First-principles data

With DFT (PBEsol), we obtain for Ti2Co2Ni2GaAl in No. 115 an average volume per atom of 12.1 Å^3/atom. With AM05, we obtain for SrCaO2 in No. 166 ((1,1) superlattice) a formation energy from the elements of -2.94 eV/atom. Calculations on rock-salt MnO in Fm-3m with rigid-ion Morse (force field) (remark: not the ground state) yield an average volume per atom of 10.9 Å^3/atom. Experiment gives it a volume of 10.96 Å³/atom (diffraction). With MS2, we obtain for VRu2Si in No. 225 (remark: not the ground state) a net spin moment of 0.25 Bohr magnetons per atom. Calculations on B2AsP in No. 26 with r2SCAN meta-GGA yield an electron effective mass m* of 0.29 mₑ. Calculations on Lu2SbBi in No. 166 with DFT (PBEsol) yield a near-Fermi-level density of states (DOS, window half-width ≈ 0.4 eV) of 0.173 states/eV per atom. With DFT (PBEsol), we obtain for Ag2AlGaO4 in No. 187 ((2,2) superlattice) an average volume per atom of 11.5 Å^3/atom. Calculations on FeCo4ZnGa2 in No. 123 with DFT-LDA yield a near-Fermi-level density of states (DOS, window half-width ≈ 0.4 eV) of 0.658 states/eV per atom, a spin polarisation in the vicinity of the Fermi level of -7.87 %, an isotropic shear modulus μ (Hill approximation) of 95.29 GPa, an aggregate Young's modulus Y (VRH) of 250.9 GPa, an elastic modulus C11 of 393.4 GPa and an elastic modulus C12 of 100.1 GPa. Calculations on NiAs-type ScTe in P63/mmc with HSE06 hybrid DFT (remark: doubtful: it includes the strain energy of another functional's geometry) yield a formation energy from the elements of -1.32 eV/atom. Calculations on K2TaNbO6 in No. 160 ((1,1) superlattice) with HSE06 hybrid DFT yield a strong optical absorption onset E_onset at 10 μm⁻¹ of 4.496 eV, a 589 nm refractive index of 2.131 and an imaginary refractive index (589 nm) of 0.000. In experiments on KTa0.5Nb0.5O3 (alloy), the refractive index is 2.275 (film, at 488 nm). With HSE06 hybrid DFT, we obtain for chalcopyrite zinc tin phosphide a hole effective mass (harmonic mean over directions) of 0.200 mₑ. Calculations on Pd6AlIn in No. 166 ((2,2) superlattice) with r2SCAN meta-GGA yield an average volume per atom of 15.3 Å^3/atom. With HISS, we obtain for a sheet of NiO2 (two layers, parallel, O over a deeper O) a calculated smallest valence-to-conduction band gap at the same k-point of 3.667 eV. Calculations on CuHg2BSe2S2 in No. 81 ((2,2) superlattice) with r2SCAN meta-GGA yield an optical transition energy (median) of 3.018 eV. With r2SCAN meta-GGA, we obtain for Pd2CuNiIn4Bi2 in No. 156 ((1,1) superlattice) an average volume per atom of 21.1 Å^3/atom. With DFT (PBEsol), we obtain for SrCaMgH6 in No. 156 ((1,1) superlattice) an average volume per atom of 10.9 Å^3/atom.